DFT results

G0W0@r²SCAN predicts that BaBeSiO4 in P63 has a least direct gap by G0W0 from r2SCAN of 7.69 eV and an excess of the least direct gap over the band gap by G0W0 from r2SCAN of 0.13 eV.
G0W0@r²SCAN gives Ac4(AsO3)3(AsO4) in P1 (start: r²SCAN) a least direct gap by G0W0 from r2SCAN of 6.01 eV and an excess of the least direct gap over the band gap by G0W0 from r2SCAN of 0.00 eV.
G0W0@r²SCAN predicts that Li2WO4 (lithium tungstate) in Fd-3m has a least direct gap by G0W0 from r2SCAN of 7.62 eV and an excess of the least direct gap over the band gap by G0W0 from r2SCAN of 0.00 eV.
G0W0@r²SCAN predicts that perovskite potassium zinc fluoride in Pm-3m has a least direct gap by G0W0 from r2SCAN of 10.37 eV and an excess of the least direct gap over the band gap by G0W0 from r2SCAN of 1.96 eV.
G0W0@r²SCAN predicts that RbNaTiO3 in Cmcm has a least direct gap by G0W0 from r2SCAN of 6.34 eV and an excess of the least direct gap over the band gap by G0W0 from r2SCAN of 0.08 eV.
G0W0@r²SCAN gives SrBNCl2 in P3m1 a least direct gap by G0W0 from r2SCAN of 6.87 eV and an excess of the least direct gap over the band gap by G0W0 from r2SCAN of 1.08 eV.
G0W0@r²SCAN predicts that cubic barium stannate in Pm-3m (start: r²SCAN) has a least direct gap by G0W0 from r2SCAN of 3.43 eV and an excess of the least direct gap over the band gap by G0W0 from r2SCAN of 0.46 eV. Experimentally, BaSnO3 (Pm-3m) has a smallest direct gap of 3.57 eV (cubic perovskite, single crystal, 300 K, STEM-EELS).
G0W0@r²SCAN predicts that RbLuO2 in R-3m has a least direct gap by G0W0 from r2SCAN of 5.87 eV and an excess of the least direct gap over the band gap by G0W0 from r2SCAN of 0.05 eV.
G0W0@r²SCAN gives ScF3 in Pm-3m a least direct gap by G0W0 from r2SCAN of 12.21 eV and an excess of the least direct gap over the band gap by G0W0 from r2SCAN of 0.52 eV.
G0W0@r²SCAN predicts that Ba2Be3B2O8 in R32 has a least direct gap by G0W0 from r2SCAN of 7.35 eV and an excess of the least direct gap over the band gap by G0W0 from r2SCAN of 0.04 eV.
G0W0@r²SCAN gives Li7AlTa2O10 in P-1 a least direct gap by G0W0 from r2SCAN of 7.11 eV and an excess of the least direct gap over the band gap by G0W0 from r2SCAN of 0.05 eV.
G0W0@r²SCAN gives MgI in P-3m1 (start: r²SCAN) a least direct gap by G0W0 from r2SCAN of 2.55 eV and an excess of the least direct gap over the band gap by G0W0 from r2SCAN of 0.43 eV.
G0W0@r²SCAN predicts that Be4Al5B11O28 in P2 (start: r²SCAN) has a least direct gap by G0W0 from r2SCAN of 10.55 eV and an excess of the least direct gap over the band gap by G0W0 from r2SCAN of 0.00 eV.